{"formula": "HgAg2GeS3Te", "sg": "Cm", "case": "under biaxial strain of +1.5% in the (001) plane", "xc": "optPBE-vdW", "remark": "without LO-TO splitting", "highest Γ-point phonon frequency [cm⁻¹]": 329}
{"formula": "Al2GaHf", "sg": "P4/mmm", "xc": "LDA", "remark": "without LO-TO splitting", "highest Γ-point phonon frequency [cm⁻¹]": 319}
{"formula": "AlB2", "sg": "P6/mmm", "case": "-1% [0001] uniaxial strain", "xc": "HSE06", "remark": "without LO-TO splitting", "highest Γ-point phonon frequency [cm⁻¹]": 1014, "measured": "unstrained AlB2 (hexagonal AlB2-type, P6/mmm): highest zone-centre phonon = 980 cm⁻¹ (Raman scattering)"}
{"formula": "PtSn3S6Se2", "sg": "P3m1", "case": "+2.4% [11-20] uniaxial strain", "xc": "rVV10", "remark": "without LO-TO splitting", "highest Γ-point phonon frequency [cm⁻¹]": 319}